Simulation summary

Crystal	Space group	Case	lab value	Theory	Remark	Result
HfGeN₂	P4/mmm, tetragonal	-	-	PBE	-	lowest Γ-point phonon frequency excluding acoustic modes (imaginary reported as negative) -137.9 cm⁻¹
monoclinic ZrO₂	-	-	-	SevenNet-0 (machine-learned potential)	-	ΔE (vs. Pca21 phase) -23.12 meV/atom
Heusler ZrCu₂Al	-	-	-	SCAN	-	ΔHf -0.46 eV/atom
HfNbP₂	P-3m1, trigonal	P-3m1 ordering, 25% unlike pairs	-	r²SCAN	doubtful: it includes the strain energy of another functional's geometry	energy difference ΔE with respect to the P-6m2 ordered configuration 11.00 meV/atom
VW3	Cmmm	+1.6% biaxial strain in the (010) plane	-	PBEsol	-	lowest Γ-point phonon frequency excluding acoustic modes (imaginary reported as negative) 90.32 cm⁻¹
HgMgTe₂	R3m, rhombohedral	-	-	PET-OMat-S+D3(BJ) (machine-learned potential)	-	Voigt–Reuss–Hill shear modulus 11.33 GPa; Young's modulus (Voigt–Reuss–Hill average) 30.88 GPa; C11 57.96 GPa; C12 31.24 GPa; C13 25.85 GPa; C33 56.87 GPa
HfTa3Si4	Pmmm	at 5 GPa	-	PET-OMAD-S (machine-learned potential)	-	mean atomic volume 15.4 Å³ per atom
SrCo5In	R-3m	-	-	PBE	-	net magnetic moment μ 1.03 μB per atom
Ti3NiSi8	Pm-3m	-	-	MACE-MPA-0 (machine-learned potential)	-	mean atomic volume 16.4 Å³ per atom
α-Ti	P6₃/mmc, hexagonal	-	shear modulus 45 GPa (298 K, annealed), Young's modulus 106 GPa (99.8-99.9% pure)	EAM (force field)	-	Voigt–Reuss–Hill shear modulus 37.45 GPa; Young's modulus (Voigt–Reuss–Hill average) 100.5 GPa; E − E_fcc -6.49 meV/atom
MgMn	Pm-3m, cubic	-	-	WC	-	net magnetic moment μ 0.00 μB per atom
GaAlN₂	P3m1, trigonal	+3% uniaxial deformation along [0001]	-	PBEsol	-	low-frequency dielectric constant 9.7
LaGd3O6	Pm	-	-	PBE	-	ΔHf -3.40 eV/atom
RuCo3Si8	R-3m	-	-	GFN1-xTB (tight binding)	-	mean atomic volume 14.4 Å³ per atom
YHf2Zr	Pmm2	-	-	PBE	-	density of states within about 0.2 eV of the Fermi energy 0.843 states/eV per atom; average band velocity magnitude at EF 2.747 10⁵ m/s
rhombohedral KO₃I	-	-	KO3I (P1): optical gap 4.02 eV (single crystal, 298 K, optical absorption edge)	HSE06@PBE	-	calculated minimum vertical band gap 3.539 eV
zinc-blende CdTe	F-43m, cubic	ε_biax = +2% in the (111) plane	unstrained CdTe (F-43m): highest zone-centre phonon 141 cm⁻¹ (Raman scattering)	PBE	without LO-TO splitting	highest optical phonon frequency at Γ 128 cm⁻¹
L12 Pd3Sn	Pm-3m	-	-	HSEsol	-	calculated band gap Eg 0.00 eV
Na₄SiO₄	P-1, triclinic	-1% uniaxial deformation along [010]	-	PBEsol	-	calculated minimum vertical band gap 3.180 eV
Mo₂S₃Te	P3m1, trigonal	-	-	HSE06@PBE	-	calculated band gap Eg 0.84 eV
Ti₂WNiSi₄	Pm, monoclinic	ε_biax = +1.2% in the (001) plane	-	PET-OMat-S (machine-learned potential)	-	mean atomic volume 14.0 Å³ per atom
VFePt₃Ni₃	P-4m2, tetragonal	-	-	RPBE	-	density of states within about 0.2 eV of the Fermi energy 0.826 states/eV per atom; degree of spin polarisation around EF -9.39 %; largest atomic spin magnetic moment 3.220 Bohr magnetons
Nb2Mo4IrPt	Pm	+0.8% uniaxial strain along [010]	-	r²SCAN	-	density of states within about 0.2 eV of the Fermi energy 1.023 states/eV per atom; strain energy Es 1.252 meV/atom; applied uniaxial stress (σ > 0 for tension) 3.236 GPa
Hf₄NiBi₂	I4/mcm, tetragonal	-	-	PBE	-	largest atomic spin magnetic moment 0.000 Bohr magnetons
alpha-CdSO₄	Pmn2₁, orthorhombic	-4.5% uniaxial deformation along [001]	-	PBE0@PBE	-	calculated minimum vertical band gap 5.947 eV
CaNb₂O₆	P4₂/mnm, tetragonal	ε_biax = -1.2% in the (001) plane	unstrained CaNb2O6 (Pbcn): volume 12.41 Å³/atom (diffraction)	PBEsol	-	mean atomic volume 12.3 Å³ per atom
CsNi₂P₆O₁₈	C2/m, monoclinic	-	-	r²SCAN	-	largest atomic spin magnetic moment 1.970 Bohr magnetons
TiZrGe₂O₈	I-4m2, tetragonal	-	-	r²SCAN+rVV10	doubtful	CBM effective mass 3.71 m_0
Mg₂ScGa₃O₈	Cm, monoclinic	ε_biax = -0.75% in the (001) plane	-	LDA	-	calculated minimum vertical band gap 2.437 eV
NaLiS₂	P3m1, trigonal	-	-	PBEsol	-	unit-cell parameter a 4.224 angstrom; lattice parameter c 9.833 angstrom; density 2.056 g/cm^3; mean NN distance 2.447 angstrom; smallest first-neighbour distance of lithium 2.650 angstrom; distance from Li to its farthest first-shell neighbor 2.750 angstrom
MgAl	R-3m, rhombohedral	lattice fixed to that of InAl	-	PBEsol	-	mean NN distance 3.057 angstrom; average Mg-site bond length (12 nearest neighbors) 3.098 angstrom
AsI₃	R-3, rhombohedral	P = 2 GPa	AsI3 (R-3) at ambient pressure: highest zone-centre phonon 216 cm⁻¹ (solid-state vibrational spectra)	r²SCAN+D3(BJ)	without LO-TO splitting	highest optical phonon frequency at Γ 208 cm⁻¹